Computed values

β-silver iodide by r2SCAN0 → volume 35.8 Å³/atom; vs expt.: volume 34.03 Å³/atom (diffraction)
TbInO3 (space group P63cm) by DFT-LDA → volume 13.6 Å³/atom; vs expt.: volume 14.14 Å³/atom (273 K, diffraction)
Nb₂CAs MAX phase by vdW-DF3-opt2 → volume 14.3 Å³/atom
gadolinium monosilicide (space group Pnma) by BLYP → volume 23.4 Å³/atom; vs expt.: volume 22.12 Å³/atom (diffraction)
orthorhombic α-copper(I) thiocyanate by optB86b-vdW → volume 16.1 Å³/atom; vs expt.: volume 16.53 Å³/atom (diffraction)
LiYbW₂O₈ (space group P2/c) by revPBE → volume 12.9 Å³/atom; vs expt.: volume 11.82 Å³/atom (diffraction)
LaCoGe₃ (space group I4mm) by vdW-DF2 → volume 21.1 Å³/atom; vs expt.: volume 18.67 Å³/atom (diffraction)
dysprosium vanadate (space group I4₁/amd) by PBE+D3 → volume 13.3 Å³/atom; vs expt.: volume 13.34 Å³/atom (diffraction)
tantalum trichloride (space group C2/m) by SCAN → volume 23.6 Å³/atom; vs expt.: TaCl3 (Fd-3m): volume 41.17 Å³/atom (diffraction)
KInS2 (space group C2/c) by r2SCAN0 → volume 28.1 Å³/atom; vs expt.: volume 27.91 Å³/atom (diffraction)
Cs₂AgF₄ (space group Cmce) by B3LYP → volume 22.9 Å³/atom; vs expt.: Cs2AgF4 (I4/mmm): volume 21.27 Å³/atom (diffraction)
Sr2CaWO6 (space group P21/c) by BEEF-vdW → volume 14.4 Å³/atom; vs expt.: volume 13.84 Å³/atom (293 K, diffraction)
full-Heusler Ni₂VSn by vdW-DF3-opt2 → volume 13.5 Å³/atom; vs expt.: volume 13.74 Å³/atom (diffraction)
neighborite (sodium magnesium fluoride) by RPBE → volume 12.4 Å³/atom; vs expt.: volume 11.18 Å³/atom (293 K, diffraction)
Ag2In2GeSe6 (space group Cc) by r2SCAN+D4 → volume 26.3 Å³/atom; vs expt.: volume 25.76 Å³/atom (diffraction)
TmZn (space group Pm-3m) by BEEF-vdW → volume 22.0 Å³/atom; vs expt.: volume 21.70 Å³/atom (diffraction)
Ba2In2Se5 (space group Pbca) by HSEsol → volume 30.2 Å³/atom; vs expt.: volume 30.57 Å³/atom (diffraction)
double perovskite Ba₂EuSbO₆ by r2SCAN+D3 → volume 15.3 Å³/atom; vs expt.: volume 15.29 Å³/atom (diffraction)
CrSb2 (space group Pnnm) by BLYP → volume 24.9 Å³/atom; vs expt.: volume 22.59 Å³/atom (diffraction)
B11 TiAg (space group P4/nmm) by r2SCAN+D4 → volume 17.0 Å³/atom; vs expt.: TiAg (P4/mmm): volume 17.17 Å³/atom (diffraction)
Cu₆Sn₅ (space group C2/c) by HSE → volume 18.0 Å³/atom; vs expt.: volume 17.78 Å³/atom (diffraction)
anglesite (lead sulfate) by vdW-DF3-opt2 → volume 13.3 Å³/atom
PtHg (space group P4/mmm) by HSEsol → volume 17.0 Å³/atom; vs expt.: volume 16.88 Å³/atom (diffraction)
B2 TiRu by MACE-MPA-0 (a learned potential that was trained on PBE), at its own relaxed structure and not DFT's → volume 14.6 Å³/atom; vs expt.: volume 14.42 Å³/atom (diffraction)
Bi2MnTe4 (space group R-3m) by PBE+U → volume 34.1 Å³/atom; vs expt.: volume 31.69 Å³/atom (diffraction)
terbium diboride (space group P6/mmm) by HSEsol → volume 12.0 Å³/atom; vs expt.: volume 12.20 Å³/atom (diffraction)
GdNi (space group Cmcm) by optB88-vdW → volume 20.2 Å³/atom; vs expt.: volume 20.66 Å³/atom (diffraction)
strontium hexaboride (space group Pm3̄m) by HSE → volume 10.5 Å³/atom
eta-AuSn₄ (space group Ccce) by GGA-PBE → volume 26.3 Å³/atom; vs expt.: AuSn4 (Aea2): volume 24.84 Å³/atom (diffraction)
half-Heusler titanium cobalt antimonide by HSE → volume 16.4 Å³/atom
CdI2-type titanium dichloride by r2SCAN+U+rVV10 (remark: it relaxed far from the starting structure) → volume 22.9 Å³/atom
BiVO2(SeO3)2 (space group P21/c) by revPBE (remark: it relaxed far from the starting structure) → volume 19.9 Å³/atom; vs expt.: volume 13.71 Å³/atom (293 K, diffraction)